Computed values

crystal, symmetry, system, theory, remark, result, lab value
W3MoO12, P4, -3% biaxial strain in the (100) plane, PET-OMat-S (machine-learned potential), -, strain energy per atom 21.12 meV per atom; average in-plane stress (σ_xx + σ_yy)/2 (tensile > 0) -8.946 GPa, -
L12 Ni3Pd, Pm-3m, -, GGA-PBE, -, magnetization M 0.6 μ_B/atom, "Ni0.75Pd0.25 (alloy, Fm-3m): saturation moment per atom 0.59 μB"
CdZnW₂O₆, R3, -, GGA-PBEsol, -, volume 12 Å³ per atom, -
TiSiO₄, C2, +1.5% biaxial strain in the (001) plane, TPSS, -, calculated lowest direct bandgap 3.965 eV, -
WSiC2, P63mc, -3.6% biaxial strain in the (10-10) plane, PET-MAD-S 1.6 (machine-learned potential), -, volume 11 Å³ per atom, -
wurtzite BAs, P6₃mc, +1% biaxial strain in the (0001) plane, GGA-PBE, -, ε_⊥ (normal to the (0001) plane) -0.124 %, -
stannite Cu2MnSnS4, I-42m, -0.75% uniaxial strain along [100], GGA-PBE, -, magnetization M 0.6 μ_B/atom, "unstrained Cu2MnSnS4 (I-42m): saturation moment per atom 0.5875 μB (in a saturating field, 1.4 K, vibrating-sample magnetometry)"
Al3InN2As2, P3m1, P3m1 order with 6% unlike pairs, CHGNet 0.3.0 (machine-learned potential), doubtful: it relaxed to a cell whose proportions differ from the given one's by over 8%, ΔE relative to the P3m1 ordered structure (22% unlike pairs) -25.52 meV per atom, -